Calculated properties

r2SCAN+rVV10 run on C12H22N4 (space group P-1) finished: calculated least direct gap = 3.29 eV
HSE06 run on SrPdO3 (space group Pnma) finished: calculated least direct gap = 1.28 eV, calculated band gap with spin-orbit coupling = 1.28 eV
HSE06 run on Sr2ZnTeS5 (space group Cmc21) finished: calculated least direct gap = 1.47 eV, calculated band gap with spin-orbit coupling = 0.98 eV, calculated least direct gap with spin-orbit coupling = 1.41 eV
HSE06 run on AgCuHfSe3 (space group Cmcm) finished: calculated least direct gap = 1.05 eV, calculated band gap with spin-orbit coupling = 0.99 eV, calculated least direct gap with spin-orbit coupling = 1.01 eV
r2SCAN run on NaBeSb (space group P63/mmc) finished: calculated least direct gap = 1.94 eV, calculated band gap with spin-orbit coupling = 1.02 eV
HSE06 run on C15H12ClNO2 (space group C2) finished: calculated least direct gap = 4.77 eV, calculated band gap with spin-orbit coupling = 4.70 eV
r2SCAN+rVV10 run on C12H13NO4 (space group P-1) finished: calculated least direct gap = 2.74 eV
HSE06 run on K7SrLu2B15O30 (space group R32) finished: calculated least direct gap = 6.22 eV, calculated band gap with spin-orbit coupling = 6.18 eV, calculated least direct gap with spin-orbit coupling = 6.18 eV
HSE06 run on silica (SiO2) (space group C222) finished: calculated least direct gap = 7.67 eV, calculated band gap with spin-orbit coupling = 7.65 eV; vs experimental value: SiO2 (P42/mnm): optical gap = 8.75 eV (single crystal, 290 K, optical absorption threshold); SiO2 (amorphous, fused silica): band gap = 9.0 eV (298 K)
HSE06 run on CeCr(PO4)2 (space group P-3) finished: calculated least direct gap = 4.78 eV
HSE06 run on NaLi2GdBi2 (space group P-3m1) finished: calculated least direct gap = 0.38 eV
HSE06 run on C8H20Br2N2 (space group P21/c) finished: calculated least direct gap = 6.27 eV, calculated band gap with spin-orbit coupling = 6.13 eV
HSE06 run on Cs2SrU3Se8 (space group R3m) finished: calculated least direct gap = 2.47 eV
HSE06 run on Cs2ZnTeS (space group P21/m) finished: calculated least direct gap = 2.60 eV, calculated band gap with spin-orbit coupling = 2.56 eV, calculated least direct gap with spin-orbit coupling = 2.56 eV
HSE06 run on Na2HfSeS2 (space group C2/m) finished: calculated least direct gap = 3.10 eV, calculated band gap with spin-orbit coupling = 2.75 eV, calculated least direct gap with spin-orbit coupling = 3.06 eV
HSE06 run on CaGe(BO3)2 (space group R-3) finished: calculated least direct gap = 6.95 eV, calculated band gap with spin-orbit coupling = 6.70 eV